Computed values

Formula, Space group, System, measured, Theory, Remark, Result
calcite-type InBO3, -, -, -, DFT (PBEsol), -, C44 67.84 GPa; highest Γ-point phonon frequency of the simulation cell 1222 cm-1; ν_H 0.311; longitudinal sound velocity v_l (polycrystalline) 6.907 km/s; transverse wave speed c_T in a polycrystalline solid 3.619 km/s; θ_D from elastic constants 550.1 K
InGa3P3Sb, R3m, +1% biaxial strain in the (0001) plane, -, GAM, -, lowest zone-centre optic mode frequency (negative when imaginary) 45.20 cm-1
AuCu, I41/amd, -, -, DFT (LDA), -, DOS near E_F (about ±0.2 eV) 0.287 states/eV per atom; Fermi velocity averaged over the Fermi surface 11.21 10⁵ m/s
eta-AuSn4, Ccce, +1.6% biaxial strain in the (001) plane, -, DFT (PBEsol), without LO-TO splitting, highest-frequency Γ mode without LO–TO splitting 134 cm-1
Sc3AuO6, P-1, -, -, DFT (PBEsol), -, bulk elastic modulus 177 GPa
LiSb3O4Cl2, Amm2, (100) in-plane biaxial strain of +3%, -, AM05, -, "E_strained − E_unstrained 9.282 meV atom⁻¹; average in-plane normal stress (+ tensile, − compressive) 2.954 GPa"
ordered Mg0.4Cd0.6S0.6Te0.4, R3m, +1.6% [11-20] uniaxial strain, -, DFT (r2SCAN), -, mean atomic volume 28.3 Å^3/atom
SO2, P2_1, pressurized to 6 GPa, "SO2 (Aea2) at ambient pressure: volume 18.45 Å³/atom (143 K, diffraction)", HSE06+D3, -, mean atomic volume 13.8 Å^3/atom
CaSeO4, I4_1/amd, -, "CaSeO4 (tetragonal, I41/a): density 3.93 g/cm³", DFT (r2SCAN), -, crystallographic density D_x 3.690 g/cm³; avg. NN distance r_NN 1.768 Å; length of lattice vector a 7.219 Å; cell length c 6.323 Å; average distance from the Ca site to its 8 nearest neighbors 2.442 Å
Sc2C, Pnnm, -, -, DFT (r2SCAN), -, mean atomic volume 17.0 Å^3/atom
gamma-CuTi, -, (110) in-plane biaxial strain of -1.5%, -, r²SCAN-L, -, "DOS near E_F (about ±0.2 eV) 0.594 states/eV per atom; Fermi velocity averaged over the Fermi surface 3.817 10⁵ m/s; E_strained − E_unstrained 5.972 meV atom⁻¹; average in-plane normal stress (+ tensile, − compressive) -4.563 GPa"
CdCu2SiS2Te2, C2, -1% [001] uniaxial strain, -, DFT (r2SCAN), -, E_strained − E_unstrained 0.350 meV atom⁻¹; uniaxial stress (tension positive) -0.478 GPa
zinc-blende InSb, F-43m, -, volume 34.12 Å³/atom (diffraction), PET-OMAD-S (machine-learned potential), -, mean atomic volume 34.6 Å^3/atom
CdCN2, R-3m, -, -, DFT (r2SCAN), -, θ_D from elastic constants 315.8 K
B5N3PAs, Imm2, +3% biaxial strain in the (100) plane, -, DFT (r2SCAN), -, maximum first-shell bond length around arsenic 2.004 Å; strain perpendicular to the (100) plane -0.887 %
CdZnTe2, R3m, +2.25% shear strain between [1-100] and [0001], -, PBEsol+D3(BJ), -, E_strained − E_unstrained 0.719 meV atom⁻¹; σ_shear 0.341 GPa